With HSE06, we obtain for Cd2ZnS3 in Cmc21 a theoretical E$_g$ (direct) of 2.470 eV.

Calculations on Fr2NbOF5 in I4mm (-4.5% uniaxial strain along [100]) with HSE06 yield a theoretical E$_g$ (direct) of 6.265 eV.

With DD-PBE0+SOC, we obtain for SnBr$_2$ in C2/m, No. 12 (-1.5% [100] uniaxial strain) a theoretical E$_g$ (direct) of 2.915 eV. Experiment gives unstrained SnBr2 (Pnma) a band gap of 3.4 eV.

With HSE06, we obtain for CdAlSbSe in R3m (-3% biaxial strain in the (0001) plane) a theoretical E$_g$ (direct) of 1.115 eV, a strain-induced change in total energy of 17.85 meV/atom and an average of the two in-plane principal stresses (tension taken as positive) of -3.392 GPa.

With DD-RSH-CAM, we obtain for SnPbSi$_2$O$_8$ in Cmm2, No. 35 a theoretical E$_g$ (direct) of 3.524 eV.

Calculations on MgCdZnS$_3$ in R3m, No. 160 (-1% [11$\bar{2}$0] uniaxial strain) with r2SCAN yield a theoretical E$_g$ (direct) of 2.258 eV.

Calculations on B4 MgSe (under uniaxial strain of +1.5% in the [11$\bar{2}$0] direction, other dimensions fixed) with DD-PBE0 yield a theoretical E$_g$ (direct) of 3.967 eV. Experiment gives unstrained MgSe (zinc blende, F-43m) a band gap of 4.05 eV (300 K).

Calculations on AuBO$_2$ in C2/m, No. 12 (constrained to the AgBO$_2$ lattice) with r2SCAN yield a theoretical E$_g$ (direct) of 1.366 eV.

With DD-RSH-CAM, we obtain for AlAsS$_4$ in I$\bar{4}$, No. 82 a theoretical E$_g$ (direct) of 3.731 eV.

Calculations on LaPtBiO6 in P312 with PBEsol yield a theoretical E$_g$ (direct) of 1.532 eV.

With PBEsol, we obtain for CsGaSe$_2$-mC16 in C2/c, No. 15 (constrained to the CsAlSe$_2$ lattice) a theoretical E$_g$ (direct) of 2.527 eV.

With HLE17, we obtain for 1T-HfSe$_2$ in P$\bar{3}$m1, No. 164 (-1.6% [11$\bar{2}$0] uniaxial strain) a theoretical E$_g$ (direct) of 1.464 eV. Measurements on unstrained HfSe2 (1T, P-3m1) find a smallest direct gap of 2.02 eV (reflectivity).